Zr2N2O (Pnma) by MACE-MPA-0 (machine-learned potential) -> volume 11.6 Å³ per atom
LaYNb2O8 (C2) by MACE-MPA-0+D3(BJ) (machine-learned potential) -> volume 13.3 Å³ per atom
CsCl-type AgZn by DFT (r2SCAN) -> volume 15.6 Å³ per atom; vs observed: volume 15.72 Å³/atom (diffraction)
Hg$_4$Zn$_2$Se$_3$Te$_3$ (#6), +2% isotropic strain within the (100) plane by DFT-PBEsol -> volume 29.9 Å³ per atom
In$_2$PAs (#160), +1.2% isotropic strain within the (11-20) plane by GFN1-xTB (tight binding) -> volume 27.6 Å³ per atom
Zn$_2$SSe (#156), -3.6% isotropic strain within the (0001) plane by DFT (r2SCAN) -> volume 20.1 Å³ per atom
cubic SrTiO3 (Pm-3m) by DFT (r2SCAN) -> volume 12.0 Å³ per atom; vs observed: volume 11.91 Å³/atom (diffraction)
Ta$_2$NbWS$_8$ (#2) by PET-MAD-S 1.6 (machine-learned potential) -> volume 19.0 Å³ per atom